{"compound": "Zr4O4TeS3", "space_group": "I4mm", "method": "LMBJ", "harmonic average of the effective mass of holes over crystal directions [m_e]": 0.637}
{"compound": "BaAgCu2", "space_group": "R-3m", "method": "HISS", "remark": "without LO-TO splitting", "highest Γ-point phonon frequency [cm-1]": 171}
{"compound": "manganese hexafluorotitanate", "space_group": "P-1", "system": "under biaxial strain of -3% in the (010) plane, other dimensions fixed", "method": "DFT-HSE06", "maximum local spin moment [μB]": 4.400}
{"compound": "silica", "space_group": "C2", "method": "non-SCC DFTB (tight binding)", "V/N [Å³ per atom]": 16.2, "observed": "SiO2 (P3221): volume 12.56 Å³/atom (diffraction)"}
{"compound": "Ta2NiAs", "space_group": "P21/m", "method": "DFT-r2SCAN", "heat of formation [eV/atom]": -0.45}
{"compound": "Mn4Co2PbSi", "space_group": "P-4m2", "method": "HLE17", "density of states N(E) averaged over approximately E_F ± 0.2 eV [states/eV per atom]": 0.692, "spin polarization near E_F [%]": -50.02, "maximum local spin moment [μB]": 3.752}
{"compound": "ZnMgAsO4F", "space_group": "C2/c", "method": "SevenNet-0 (machine-learned potential)", "heat of formation [eV/atom]": -1.90}
{"compound": "Mo3Se2S2Te2", "space_group": "Cm", "system": "1.5 GPa", "method": "DFT (LDA)", "computed direct gap E_g,dir [eV]": 1.031}
{"compound": "AsS2", "space_group": "P-3m1", "method": "DFT (LDA)", "density of states N(E) averaged over approximately E_F ± 0.2 eV [states/eV per atom]": 0.421, "avg. Fermi velocity v_F [10⁵ m/s]": 5.292, "total-energy difference E − E_C2/m [meV/atom]": 60.77}
{"compound": "CsRbMgCrH6", "space_group": "P3m1", "system": "opposite spins on successive (0001) layers", "method": "DFT-r2SCAN", "maximum local spin moment [μB]": 1.594, "energy relative to the FM-initialized state [meV per Cr atom]": -2.50}
{"compound": "ordered In0.8Ga0.2As", "space_group": "I-4", "system": "using the In4GaP5 cell parameters", "method": "DFT-HSE06", "computed bandgap [eV]": 1.21, "observed": "In0.8Ga0.2As (alloy, zinc blende, F-43m): band gap 0.52 eV (film, 300 K, photoluminescence)"}
{"compound": "Co8Al", "space_group": "I4/mmm", "method": "DFT-r2SCAN", "total magnetic moment per atom [Bohr magnetons per atom]": 1.50}
{"compound": "C6H16O14", "space_group": "P-1", "system": "-1% equibiaxial strain in (001)", "method": "HSE06+D3(BJ)", "average electron effective mass [m_e]": 0.67}
{"compound": "ordered In0.25Al0.75P0.25As0.75", "space_group": "Pmm2", "method": "evGW0@r²SCAN", "computed bandgap [eV]": 2.00}
{"compound": "Mn3Ni", "space_group": "I4/mmm", "method": "PET-OMat-S (machine-learned potential)", "remark": "without LO-TO splitting", "highest Γ-point phonon frequency [cm-1]": 257}
{"compound": "PtMoS4", "space_group": "C2/m", "method": "r²SCAN+rVV10", "density of states N(E) averaged over approximately E_F ± 0.2 eV [states/eV per atom]": 0.499}
{"compound": "ordered Al0.5Ga0.5NbO4", "space_group": "Cm", "system": "-0.5% [001] uniaxial strain", "method": "DFT-r2SCAN", "computed bandgap [eV]": 3.95}
{"compound": "Cu6Fe2SnS8", "space_group": "P-4m2", "system": "-1.5% biaxial strain in the (001) plane", "method": "DFT-r2SCAN", "remark": "not the ground state", "V/N [Å³ per atom]": 17.7, "observed": "unstrained Cu6Fe2SnS8 (P-4m2): volume 18.22 Å³/atom (diffraction)"}
{"compound": "La4CuO7", "space_group": "C2/m", "method": "PBEsol+DMFT", "largest screened d-shell local moment in the paramagnetic phase [μB]": 0.100, "maximum equal-time d-shell moment [μB]": 0.742, "quasiparticle mass enhancement": 1.406}
{"compound": "BaCaAg2As2", "space_group": "P-3m1", "system": "-1.5% uniaxial strain along [11-20]", "method": "GW (G0W0@HSE06)", "computed direct gap E_g,dir [eV]": 0.460}
{"compound": "36H-silicon carbide", "space_group": "P3m1", "method": "DFT-HSE06", "average electron effective mass [m_e]": 0.48, "observed": "SiC (phase not stated): electron mass 0.6 m_e"}
{"compound": "Ti3Ru2Al", "space_group": "P4/mmm", "method": "DFT-HSE06", "computed bandgap [eV]": 0.00}
{"compound": "KLaBr4", "space_group": "P4/mmm", "method": "BEEF-vdW", "bulk modulus K [GPa]": 23}
{"compound": "PbHg4S3Se2", "space_group": "I4mm", "method": "DFT-PBEsol", "heat of formation [eV/atom]": -0.13}